DFT results

[GLLB-SC] ordered In0.5Al0.5Se in No. 8, -1% uniaxial deformation along [100]: computed direct gap E_g,dir = 2.231 eV
[rev-vdW-DF2] 3R-MoTe2 in R3m: computed direct gap E_g,dir = 1.100 eV [lab value: MoTe2 (P63/mmc): smallest direct gap = 1.06 eV (roughly, as the A exciton's energy, at an unstated temperature, by spectroscopic ellipsometry, on exfoliated multilayer flakes)]
[PBE] Sc2InGaN4 in No. 139, +3% biaxial strain parallel to (001): computed direct gap E_g,dir = 0.234 eV
[PBEsol] cubic perovskite BTO: computed direct gap E_g,dir = 1.856 eV [lab value: band gap = 3.41 eV (thermal gap from high-temperature equilibrium conductivity (above 600 C), conductivity minimum vs PO2)]
[r2SCAN] Al3As2Sb in No. 156: computed direct gap E_g,dir = 0.813 eV
[PBEsol] C2SiN4 in No. 9, shear strain of +2.25% between the [010] and [001] directions: computed direct gap E_g,dir = 1.642 eV
[HSE06@PBE] Sn2SeTe, sheet, +1% biaxial strain in its plane (remark: doubtful: the k-points may have missed a band edge, or a crossing of bands): computed direct gap E_g,dir = 1.281 eV
[PBE0] CsBiSeTe in No. 25: computed direct gap E_g,dir = 1.792 eV
[HSE06@PBE] BaPbZr2O6 in No. 25, +3% biaxial strain parallel to (001): computed direct gap E_g,dir = 4.542 eV
[LAK] spinel MgRh2O4: computed direct gap E_g,dir = 1.780 eV
[optB86b-vdW] YScIn2N4 in No. 25, -0.8% uniaxial deformation along [100]: computed direct gap E_g,dir = 1.498 eV
[HSE06@PBE] In2GaAl3As6 in Cm: computed direct gap E_g,dir = 1.151 eV
[HSE06@PBE] sodium sulphide in No. 194, under 8 GPa pressure: computed direct gap E_g,dir = 3.356 eV
[PBE] monoclinic AlGaO3 in No. 12: computed direct gap E_g,dir = 3.201 eV [lab value: AlGaO3 (alloy, R-3c): band gap = 6.45 eV (film, XPS energy-loss onset)]
[HSE06@PBE] rubidium hexafluoroantimonate in No. 148: computed direct gap E_g,dir = 7.775 eV
[HSE06] La4N2Se3 in No. 58: computed direct gap E_g,dir = 2.204 eV